Simulation summary

Calculations on BaMg2S3 (Immm) with GGA-PBEsol yield a theoretical band gap of 1.8 eV.

With WC, we obtain for AsGaSZn (R3m) (+1.5% biaxial strain in the (0001) plane) a theoretical band gap of 0.8 eV.

With r²SCAN, we obtain for C4NbTi7 (R3m) a theoretical band gap of 0.0 eV.

With HSE, we obtain for Zn2PtAg (P4/mmm) a theoretical band gap of 0.0 eV.

Calculations on Ca2O7SY4 (R3m) with evGW0@r2SCAN yield a theoretical band gap of 5.7 eV.

With HSE12s, we obtain for AlGaTe3 (Cc) (-2% biaxial strain in the (100) plane) a theoretical band gap of 1.2 eV.

Calculations on CN2O2Y2 (P63/mmc) (+0.75% uniaxial strain along [0001]) with HSE yield a theoretical band gap of 5.1 eV.

With WC, we obtain for Au2HgS2Se2Si (Fmm2) a theoretical band gap of 0.0 eV.

Calculations on S (Cmme) (at 4 GPa) with r2SCAN+D3(BJ) yield a theoretical band gap of 0.8 eV. Experimentally, S (Fddd) at ambient pressure has a band gap of 2.5 eV.

Calculations on Al2Ga2TeSSe4 (Pm) with DD-r2SCANH yield a theoretical band gap of 1.6 eV.

With HSE12, we obtain for CoMnSnTi (F-43m) a theoretical band gap of 1.4 eV.

Calculations on CdCu2O2Se2Sr2 (I4/mmm) (on the lattice of Sr2Cu2ZnO2Se2) with HSE (remark: doubtful) yield a theoretical band gap of 0.8 eV.

With DD-PBE0, we obtain for B1 OSr (+0.5% uniaxial strain along [110]) a theoretical band gap of 5.5 eV. As measured, unstrained OSr (Fm-3m) has a band gap of 5.7 eV.

Calculations on AsNaSn (P63mc) with B3PW91 yield a theoretical band gap of 1.0 eV. Experimentally, it has a band gap of 0.65 eV (powder, diffuse reflectance).

Calculations on Ge2IrPtTi2 (P-4m2) with LDA yield a theoretical band gap of 0.0 eV.

Calculations on O3Sn2 (C2/m) (+2% biaxial strain in the (001) plane) with evGW0@r2SCAN yield a theoretical band gap of 2.7 eV.

Calculations on Ga2S2Se (I41md) with HSE yield a theoretical band gap of 3.4 eV.

Calculations on F4In2Sr (I4/mmm) with HSE yield a theoretical band gap of 2.2 eV.

With r2SCAN+rVV10, we obtain for MgScTi (P4/nmm) a theoretical band gap of 0.0 eV.

With HSE, we obtain for CaCuO2 (P4/mmm) (-0.75% uniaxial strain along [110]) a theoretical band gap of 0.0 eV. In the lab, unstrained CaCuO2 (P4/mmm) shows a band gap of 1.5 eV.

Calculations on BiIn2Ni4SbTi4 (I-4) (-1.5% biaxial strain in the (001) plane, other dimensions held) with HSEsol yield a theoretical band gap of 0.6 eV.

With HSE, we obtain for anti-ThCr2Si2-type BiGd2O2 (-1% biaxial strain in the (001) plane) a theoretical band gap of 0.0 eV.

With GW (G₀W₀@PBEsol), we obtain for Ge3S4Sn (Pm) a theoretical band gap of 1.4 eV. Experimentally, Ge0.75Sn0.25S (Pnma) has a band gap of 1.4 eV (nanostructure, diffuse reflectance).

Calculations on AlInN2 (I-42d) (-0.5% uniaxial strain along [001]) with HSE yield a theoretical band gap of 2.5 eV. Experimentally, Al0.5In0.5N (alloy, wurtzite, P63mc) has an optical gap of 2.56 eV (film, sputtered on sapphire, degenerate n-type 10^20-10^21 cm-3, Burstein-Moss shifted).